First-principles data

r2SCAN gives Sc<sub>5</sub>Si<sub>3</sub> (scandium silicide) (#193) a modulus of rigidity (G) of 76 GPa and a Young's modulus (Y) of 180 GPa.

r2SCAN gives Rb2Se2O7 (C2/c) a modulus of rigidity (G) of 10 GPa and a Young's modulus (Y) of 27 GPa.

r2SCAN gives Y<sub>4</sub>HfN<sub>5</sub> (yttrium hafnium nitride) (#12) a modulus of rigidity (G) of 142 GPa and a Young's modulus (Y) of 339 GPa.

r2SCAN gives SrTiSi2O7 (Cmcm) a modulus of rigidity (G) of 50 GPa and a Young's modulus (Y) of 130 GPa.

r²SCAN+rVV10 predicts that Sr3Al2P4 (C2/c) has a modulus of rigidity (G) of 34 GPa and a Young's modulus (Y) of 86 GPa.

r2SCAN gives intermetallic TaOs (#51) a modulus of rigidity (G) of 111 GPa and a Young's modulus (Y) of 298 GPa.

In experiments on AlCTa2 (P63/mmc), the shear modulus is 121 GPa (polycrystal, experiment) and the Young's modulus is 292 GPa (polycrystal, experiment). r2SCAN gives 211 MAX phase AlCTa<sub>2</sub> a modulus of rigidity (G) of 129 GPa and a Young's modulus (Y) of 321 GPa.

r2SCAN gives ZrFe<sub>4</sub>Si<sub>2</sub> (zirconium iron silicide) (#58) a modulus of rigidity (G) of 75 GPa and a Young's modulus (Y) of 193 GPa.

r2SCAN predicts that pyroxene-type BiGaO<sub>3</sub> has a modulus of rigidity (G) of 44 GPa and a Young's modulus (Y) of 114 GPa.

r2SCAN gives La<sub>2</sub>Ni<sub>2</sub>Si (lanthanum nickel silicide) (#71) a modulus of rigidity (G) of 21 GPa and a Young's modulus (Y) of 58 GPa.

r2SCAN predicts that wolframite indium tantalate (#13) has a modulus of rigidity (G) of 76 GPa and a Young's modulus (Y) of 202 GPa.

r2SCAN gives intermetallic Fe<sub>4</sub>Co<sub>5</sub> (#139) a modulus of rigidity (G) of 121 GPa and a Young's modulus (Y) of 303 GPa.